| crystal | space group | experimental value | theory | mean atomic volume [Å^3/atom] |
|---|---|---|---|---|
| Na2Sn3Te6 | C2/m | - | r2SCAN+rVV10 | 32 |
| (C4H4N2)(C6H2O4Cl2) | P-1 | volume 11.90 Å³/atom (150 K, diffraction) | r2SCAN+rVV10 | 11 |
| PbPd$_6$Th | P4/mmm, No. 123 | - | r2SCAN | 18 |
| Ga$_2$Cu$_2$La | I4/mmm, No. 139 | - | r2SCAN | 18 |
| cesium ditungstate | P2$_1$/c, No. 14 | - | r2SCAN | 17 |
| ThFe4P2 | Pnnm | - | r2SCAN | 14 |
| FrNi(SeO4)2 | P-1 | - | r2SCAN+U | 16 |
| ZrLiRbSe$_3$ | P2$_1$/m, No. 11 | - | r2SCAN+rVV10 | 27 |